Computed values

Within HSE06, O3-NaRhO2 is found to have a calculated direct gap Eg^dir of 3.34 eV. As measured, it has a band gap of 1.8 eV (298 K, UV-vis diffuse reflectance).
LiCu3Hf2O6 (lithium copper hafnium oxide) (P63/mcm) was studied in r2SCAN+U, where its bulk modulus equals 99 GPa.
Within Boltzmann equation in PET-MAD, on a structure that the potential relaxed and DFT didn't, Cd4SnP2Se3 (I-4m2) (temperature: 300) is found to have a proportion of lattice thermal conductivity due to interband phonon tunnelling at 300 K (Boltzmann transport, machine-learned interatomic potential) of 1.40 %, a 4-phonon scattering normalised by total scattering for heat-transporting modes at 300 K (phonon Boltzmann equation, MLFF) of 21.1 %, a κ-weighted median phonon MFP (MLIP, BTE, 300 K) of 219.5 nm, a κL along a at 300 K (MLIP, BTE) of 6.88 W/m-K, a lattice contribution to the thermal conductivity along b at 300 K (Boltzmann transport, ML interatomic potential) of 6.88 W/m-K and a κph ∥ c (300 K, BTE, ML potential) of 5.02 W/m-K.
Within HSE06, TeO (P42/mmc) is found to have a volume per atom of 18.4 Å3/atom.